Calculated properties

Te substituting for S (site 6 of 6) in Cd4Hg3S6Se in P1 (1 in 12) was studied in r2SCAN+D3(BJ)-ATM, where its calculated widest gap near the Fermi level equals 0.506 eV and its calculated gap between filled and empty levels equals 0.506 eV.

Within HSE06, substitutional As on the Te site in cubic KHgTlTe in F-43m, No. 216 (1 of 8 replaced) (remark: doubtful: the k-mesh, or the interpolation on it, may be too coarse) is found to have a calculated widest gap near the Fermi level of 0.854 eV.

Substitutional Mo on the Ag site in tetragonal AgInTe$_2$ (silver indium ditelluride) in I-42d, No. 122 (Mo doping level: 10%) was studied in PBEsol, where its calculated widest gap near the Fermi level equals 0.234 eV and its calculated gap between filled and empty levels equals 0.000 eV. In experiments on undoped AgInTe2 (I-42d), the band gap is 1.0 eV.

CaAl2S4 in I422 was studied in evGW@r2SCAN, where its calculated widest gap near the Fermi level equals 5.673 eV and its calculated gap between filled and empty levels equals 5.673 eV. When CaAl2S4 (Fddd) is measured, the band gap is 4.83 eV (single crystal, 13 K, optical absorption).